First-principles data

ordered Sn<sub>0.25</sub>Si<sub>0.25</sub>Ge<sub>0.5</sub> (Amm2, #38) was studied in HSE, where its computed largest spacing between adjacent energy levels near the Fermi level equals 0.514 eV and its computed E<sub>LUMO</sub> − E<sub>HOMO</sub> equals 0.514 eV.

Zn<sub>Li</sub> in ordered K<sub>0.5</sub>Li<sub>0.5</sub>CuBr<sub>2</sub> (I222, #23) (substituted fraction x = 1/4) was studied in HSE, where its computed largest spacing between adjacent energy levels near the Fermi level equals 2.446 eV and its computed E<sub>LUMO</sub> − E<sub>HOMO</sub> equals 0.000 eV.

Neutral He<sub>i</sub> in Si (P2<sub>1</sub>/m, #11) (calculated in a cell of 36 atoms) was studied in HSE, where its computed largest spacing between adjacent energy levels near the Fermi level equals 1.361 eV and its computed E<sub>LUMO</sub> − E<sub>HOMO</sub> equals 1.361 eV. Experiment gives undoped Si (Fd-3m) a band gap of 1.11 eV (298 K).

Within r²SCAN, Mo<sub>Zn</sub> in ZnWO<sub>4</sub> (P2/c, #13) (substituted fraction x = 1/4) is found to have a computed largest spacing between adjacent energy levels near the Fermi level of 1.846 eV and a computed E<sub>LUMO</sub> − E<sub>HOMO</sub> of 0.052 eV.

Within r²SCAN, Ge<sub>As</sub> (next to 4 Ga) in Ga<sub>4</sub>BAs<sub>5</sub> (I-4, #82) (substituted fraction x = 1/15) is found to have a computed largest spacing between adjacent energy levels near the Fermi level of 1.344 eV and a computed E<sub>LUMO</sub> − E<sub>HOMO</sub> of 0.000 eV.

La<sub>4</sub>N<sub>2</sub>O<sub>3</sub> (C2/m, #12) was studied in TASK, where its computed largest spacing between adjacent energy levels near the Fermi level equals 2.777 eV and its computed E<sub>LUMO</sub> − E<sub>HOMO</sub> equals 2.777 eV.

Within GGA-PBEsol, In<sub>Sn</sub> in IrSnSe (P2<sub>1</sub>/c, #14) (substituted fraction x = 1/12) is found to have a computed largest spacing between adjacent energy levels near the Fermi level of 0.453 eV and a computed E<sub>LUMO</sub> − E<sub>HOMO</sub> of 0.000 eV.

Within HSE, Zn<sub>Cu</sub> in stannite-type Cu<sub>2</sub>CoSnSe<sub>4</sub> (substituted fraction x = 1/8) is found to have a computed largest spacing between adjacent energy levels near the Fermi level of 0.847 eV and a computed E<sub>LUMO</sub> − E<sub>HOMO</sub> of 0.000 eV.

Within HLE16, Pb<sub>Sb</sub> in SbAs<sub>3</sub>Te<sub>6</sub> (P2<sub>1</sub>/m, #11) (substituted fraction x = 1/4) is found to have a computed largest spacing between adjacent energy levels near the Fermi level of 0.628 eV and a computed E<sub>LUMO</sub> − E<sub>HOMO</sub> of 0.000 eV.

W<sub>In</sub> (site 2 of 2) in rhombohedral InSe (substituted fraction x = 1/14) was studied in HSE06+D3(BJ) (remark: doubtful: the moment doesn't fit the electron count, so bands are partly filled on this k-mesh), where its computed largest spacing between adjacent energy levels near the Fermi level equals 0.746 eV, its computed E<sub>LUMO</sub> − E<sub>HOMO</sub> equals 0.000 eV, its net spin magnetic moment per cell equals 1.25 μB and its highest spin moment of any atom equals 1.006 μB. In the lab, undoped InSe (γ, R3m) shows a band gap of 1.25 eV (single crystal, 298 K, PL peak energy, exfoliated multilayer flake about 20 nm thick, photoluminescence).

Within r²SCAN, neutral Ra<sub>Hf</sub> in RaHfO<sub>3</sub> (Pm-3m, #221) (calculated in a cell of 35 atoms) is found to have a computed largest spacing between adjacent energy levels near the Fermi level of 3.726 eV and a computed E<sub>LUMO</sub> − E<sub>HOMO</sub> of 0.000 eV.

Within PBEsol+D3(BJ), neutral S<sub>i</sub> in defect chalcopyrite HgGa<sub>2</sub>S<sub>4</sub> (calculated in a cell of 35 atoms) is found to have a computed largest spacing between adjacent energy levels near the Fermi level of 1.106 eV and a computed E<sub>LUMO</sub> − E<sub>HOMO</sub> of 1.106 eV. Measurements on undoped HgGa2S4 (defect chalcopyrite, I-4) find a band gap of 2.84 eV (298 K).

Zn<sub>Cd</sub> in MgCd<sub>2</sub>O<sub>3</sub> (Cmc2<sub>1</sub>, #36) (substituted fraction x = 1/12) was studied in GGA-PBEsol, where its computed largest spacing between adjacent energy levels near the Fermi level equals 0.820 eV and its computed E<sub>LUMO</sub> − E<sub>HOMO</sub> equals 0.820 eV.

Within HSE, La substituting for Mo in Mg2Mo3O8 (P63mc) (1 in 6) (remark: doubtful: the cells may differ in a second way, such as a distortion that only some of them made, so their differences needn't come from the stated change) is found to have a computed largest spacing between adjacent energy levels near the Fermi level of 1.116 eV and a computed E<sub>LUMO</sub> − E<sub>HOMO</sub> of 0.000 eV.

A neutral I vacancy in BaSn2F5I (Pmma) (36-atom cell) was studied in r²SCAN+rVV10, where its computed largest spacing between adjacent energy levels near the Fermi level equals 2.444 eV and its computed E<sub>LUMO</sub> − E<sub>HOMO</sub> equals 0.000 eV.

Within HSE, Ga<sub>Al</sub> in YMnAlS<sub>4</sub> (Imma, #74) (substituted fraction x = 1/4) (remark: not the ground state) is found to have a computed largest spacing between adjacent energy levels near the Fermi level of 0.797 eV, a computed E<sub>LUMO</sub> − E<sub>HOMO</sub> of 0.797 eV, a net spin magnetic moment per cell of 20 μB and a highest spin moment of any atom of 4.583 μB.

V substituting for Sn in MgSnN2 (Pna21) (1 in 8) was studied in MS2, where its computed largest spacing between adjacent energy levels near the Fermi level equals 1.708 eV and its computed E<sub>LUMO</sub> − E<sub>HOMO</sub> equals 0.000 eV. Experimentally, undoped MgSnN2 (alloy, Fm-3m) has a band gap of 2.3 eV.

Within HSE, neutral O<sub>i</sub> in In<sub>4</sub>Al<sub>3</sub>P<sub>7</sub> (R3m, #160) (calculated in a cell of 42 atoms) is found to have a computed largest spacing between adjacent energy levels near the Fermi level of 1.721 eV and a computed E<sub>LUMO</sub> − E<sub>HOMO</sub> of 1.721 eV.

Within AM05, Ca<sub>W</sub> in triclinic CuWO<sub>4</sub> (substituted fraction x = 1/4) (remark: not the ground state; doubtful) is found to have a computed largest spacing between adjacent energy levels near the Fermi level of 1.541 eV. When undoped CuWO4 (P-1) is measured, the band gap is 2.25 eV.

A neutral Se vacancy in KTl2TaSe4 (I-42m) (32-atom cell) was studied in PBE0-1/3 (remark: doubtful), where its computed largest spacing between adjacent energy levels near the Fermi level equals 2.166 eV.

A sheet of SnBiSbTe<sub>4</sub> was studied in HSE, where its computed largest spacing between adjacent energy levels near the Fermi level equals 0.962 eV and its computed E<sub>LUMO</sub> − E<sub>HOMO</sub> equals 0.962 eV.

Within DD-PBE0, neutral Br<sub>Nb</sub> in Fr<sub>2</sub>NbSeBr<sub>5</sub> (I4mm, #107) (calculated in a cell of 36 atoms) (remark: doubtful) is found to have a computed largest spacing between adjacent energy levels near the Fermi level of 2.100 eV.

K<sub>2</sub>Pb<sub>2</sub>O<sub>3</sub> (I2<sub>1</sub>3, #199) was studied in SCAN, where its computed largest spacing between adjacent energy levels near the Fermi level equals 1.813 eV and its computed E<sub>LUMO</sub> − E<sub>HOMO</sub> equals 1.813 eV.

Within HSE, ordered Mg<sub>0.4</sub>Cd<sub>0.6</sub>S (R-3m, #166) is found to have a computed largest spacing between adjacent energy levels near the Fermi level of 2.049 eV and a computed E<sub>LUMO</sub> − E<sub>HOMO</sub> of 2.049 eV.

A sheet of SnSSe was studied in HISS, where its computed largest spacing between adjacent energy levels near the Fermi level equals 2.196 eV and its computed E<sub>LUMO</sub> − E<sub>HOMO</sub> equals 2.196 eV.

Within LDA, W3MoS2Se6 (P-6m2) is found to have a computed largest spacing between adjacent energy levels near the Fermi level of 0.759 eV and a computed E<sub>LUMO</sub> − E<sub>HOMO</sub> of 0.759 eV.

Within HSE, Sb substituting for As in MgSiPAs (I212121) (1 in 10) is found to have a computed largest spacing between adjacent energy levels near the Fermi level of 1.837 eV and a computed E<sub>LUMO</sub> − E<sub>HOMO</sub> of 1.837 eV.

In3GaAl2N6 (R3) was studied in HSE, where its computed largest spacing between adjacent energy levels near the Fermi level equals 1.964 eV and its computed E<sub>LUMO</sub> − E<sub>HOMO</sub> equals 1.964 eV.

Na4LiI5 (Immm) was studied in HSE, where its computed largest spacing between adjacent energy levels near the Fermi level equals 4.725 eV and its computed E<sub>LUMO</sub> − E<sub>HOMO</sub> equals 4.725 eV.

Within HSE, neutral V<sub>Al</sub> (next to 1 As and 3 P) in ordered In<sub>0.5</sub>Al<sub>0.5</sub>P<sub>0.75</sub>As<sub>0.25</sub> (Cm, #8) (calculated in a cell of 32 atoms) is found to have a computed largest spacing between adjacent energy levels near the Fermi level of 1.175 eV and a computed E<sub>LUMO</sub> − E<sub>HOMO</sub> of 0.000 eV.

ordered MoS<sub>1.5</sub>Te<sub>0.5</sub> (Pmc2<sub>1</sub>, #26) was studied in LDA, where its computed largest spacing between adjacent energy levels near the Fermi level equals 0.714 eV and its computed E<sub>LUMO</sub> − E<sub>HOMO</sub> equals 0.714 eV.

Within DD-r²SCANH, MgIn2O4 (Imma) is found to have a computed largest spacing between adjacent energy levels near the Fermi level of 4.047 eV and a computed E<sub>LUMO</sub> − E<sub>HOMO</sub> of 4.047 eV.